First-principles data

At the DD-RSH-CAM level, ZnAl2SiN4 (space group Pmn2_1) shows a bandgap calculated with the DD-RSH-CAM functional of 6.01 eV.
According to r2SCAN+rVV10, Ba2AgSb (space group Fm-3m) has a calculated E_gap of 0.4 eV.
At the RPBE level, IrPd7Bi2Sb6 (10-10) (space group P-3m1) shows a RPBE ΔE_ads(*H) of -0.23 eV, a RPBE ΔE_ads(*S) of -0.23 eV and a difference in energy of adsorption (H minus S) at the GGA-RPBE level of 0.00 eV.
According to a search for surface states (r2SCAN), ZnBeSi2N4 (space group Pmn2_1) has a calculated portion of the bandgap spanned by surface states of 1.18 eV, a calculated in-gap extent of occupied surface states above the bulk VBM of 0.10 eV and a calculated in-gap extent of unoccupied surface states below the bulk CBM of 1.08 eV.
At the r²SCAN level, LiAsTeO6 (space group P312) shows a {0001} Wulff area fraction of 56 %.
According to r2SCAN+U, Mg2HfV2O6 (space group Pnma) has a calculated smallest direct gap of 2.74 eV and a calculated electronic band gap Eg with SOC included of 2.73 eV.
At the HSE level, boron monoselenide (BSe) (space group R3m) shows a calculated E_gap of 2.6 eV.
According to r²SCAN, the (10-10) surface of Pr3Sm2Ge3 (space group P63/mcm) has a surface energy per unit area of 1.0 J m-2.
At the r²SCAN level, Ti3WC4 (space group Pm-3m) shows a formation energy per atom of -0.8 eV/atom.
At the HSE level, KMn15S15Cl (space group R3m) shows a net spin moment of 0.2 Bohr magnetons per atom.
At the r²SCAN level, NpB2C (space group R-3m) shows a formation energy per atom of -0.5 eV/atom.
According to r²SCAN, the (211) surface of La2BeB7 (space group P4bm) has a surface energy per unit area of 1.7 J m-2.
According to r²SCAN, the (001) surface of Ni2Au3Zn2Ga (space group P4/nmm) has a H adsorption energy (r2SCAN) of 0.26 eV, an O adsorption energy (r2SCAN) of 1.85 eV and a r2SCAN adsorption energy of H relative to that of O of -1.59 eV.
According to r2SCAN+U, BaPb2F6 (space group Pnma) has a density of 7.41 g/cc and a ΔE vs. competing phases of 12 meV/atom.
At the HSE level, praseodymium oxytelluride (Pr2O2Te) (space group I4/mmm) (remark: 4f levels left out) shows a calculated smallest direct gap of 2.96 eV.
According to r2SCAN+rVV10, La3RhC4 (space group C2/m) has a volume of 18 Å³/atom.
At the r2SCANh level, PbTi2O5 (space group Pmmn) shows a calculated smallest direct gap of 3.79 eV, a calculated electronic band gap Eg with SOC included of 3.56 eV, a density of 5.81 g/cc and a ΔE vs. competing phases of 40 meV/atom.
According to r²SCAN, LaCuO3 (2 0 1) (space group Im-3) has a surface energy per unit area of 1.7 J m-2.
At the r²SCAN level, Sc5Pd9ZnSn4 (1 1 0) (space group I-4) shows an electron work function of 3.9 eV.
At the TDDFT on the F centre (PBE0, in an embedded cluster) level, Cs2MgF4 (space group I4/mmm) shows a mean F-center absorption energy (TDDFT) of 2.93 eV, a lowest F-center absorption energy (TDDFT) of 2.83 eV and an energy splitting ΔE of the F center's optical absorption band in TDDFT of 0.14 eV.
According to r²SCAN, the (001) surface of Ta2TcB2 (space group Pmmn) has a N adsorption energy (r2SCAN) of -1.65 eV.
According to HSE, Ga3AlN4 (space group Pmn2_1) has a calculated E_gap of 3.5 eV. As measured, Al0.25Ga0.75N (alloy) has an optical gap of 4.2 eV (film, nanostructure, 10 K, approximate absorption edge, waveguide layer in GaN quantum dot heterostructure, photoluminescence excitation).
According to r²SCAN, D024 HfPt3 has a volume of 16 Å³/atom. As measured, HfPt3 (P63/mmc) has a volume of 15.83 Å³/atom (diffraction).
At the HSE level, ZnIn2GeN4 (space group I-4) shows a calculated E_gap of 1.5 eV.